Task: estimate the PBE result for Ta2ZrC3 (C2/c, #15).
Answer: E_f -0.76 eV atom⁻¹

Q: What does HSE03 give for VTa3O10 (Pm, #6)?
A: The calculated lowest direct band-gap energy E_dir is 2.929 eV.

Task: estimate the r2SCAN result for weberite-type AlNiNa2F7.
Answer: largest atomic spin magnetic moment 1.723 μ_B
When AlNiNa2F7 (phase not stated) is measured, the ordered moment is 1.1 μB (for Ni, 4.2 K, neutron diffraction).

Q: What does MACE-MPA-0 (machine-learned potential) give for PtCuAl (Fmmm)?
A: The lowest zone-centre optic mode frequency (negative when imaginary) is 38.77 1/cm.

Task: estimate the r²SCAN+rVV10 result for CdPbS2 (Cm, #8).
Answer: d_avg (S site to first-shell neighbours) 2.800 Å

Task: estimate the bond-order (force field) result for Cd3SeTe2 (P3m1) (-1.2% uniaxial strain along [0001]).
Answer: energy difference ΔE with respect to the unstrained lattice 0.784 meV/atom and longitudinal stress in uniaxial tension (+) or compression (−) -0.654 GPa

Task: estimate the MACE-MPA-0 (machine-learned potential) result for body-centered tetragonal In (remark: doubtful).
Answer: c44 5.63 GPa, Poisson's ratio (Voigt–Reuss–Hill average) 0.447, longitudinal wave velocity of the polycrystalline aggregate 2.186 km s⁻¹, polycrystalline transverse sound velocity 0.676 km s⁻¹ and Debye temperature from elastic wave velocities 76.25 K
Measurements on it find a C44 of 6.55 GPa (single crystal, 293 K), a Poisson's ratio of 0.45 (cast), a longitudinal speed of sound of 2.56 km/s (polycrystal, 293 K), a transverse speed of sound of 0.91 km/s and a Debye temperature of 111 K (tetragonal, 0 K, from elastic constants).

Task: estimate the GW (G0W0 from PBE) result for Sb2Se2Te (R-3m, #166).
Answer: calculated energy band gap 0.31 eV

Q: What does LDA give for Pt2Mn3W3 (P-6m2, #187) ((11-20) biaxial strain, ε = -3%)?
A: The average DOS within approximately ±0.2 eV of the Fermi level is 0.861 states/eV per atom.

Task: estimate the PET-OMAD-S (machine-learned potential) result for VInC2 (R3m, #160) ((11-20) biaxial strain, ε = +1.5%).
Answer: average volume per atom 13.8 Å³ per atom

Q: What does PBE give for rutile (TiO2) ((001) biaxial strain, ε = +0.75%)?
A: The average volume per atom is 10.8 Å³ per atom.
In the lab, unstrained TiO2 (P42/mnm) shows a volume of 10.39 Å³/atom (diffraction).

Q: What does r2SCAN give for TiMo7 (C2/m) (-3% uniaxial strain along [001])?
A: The maximum first-shell Mo–neighbour separation r_max is 2.768 Å and the average strain perpendicular to the loading direction is 1.045 %.

Task: estimate the MACE-MPA-0 (machine-learned potential) result for orthorhombic InLiS2.
Answer: lowest zone-centre optic mode frequency (negative when imaginary) 55.44 1/cm

Task: estimate the HSE06 result for MnCrTe2 (P4/mmm, #123).
Answer: calculated energy band gap 0.00 eV

Task: estimate the GFN1-xTB (tight binding) result for Sn3Si5 (Cmm2, #35) (+1% strain applied along the [100] axis).
Answer: average volume per atom 24.6 Å³ per atom

Task: estimate the PBE result for kesterite-type SnZnCu2S4 ((001) biaxial strain, ε = +1%) (remark: doubtful: the gap is so narrow that the bands may be crossed or inverted).
Answer: calculated energy band gap 0.03 eV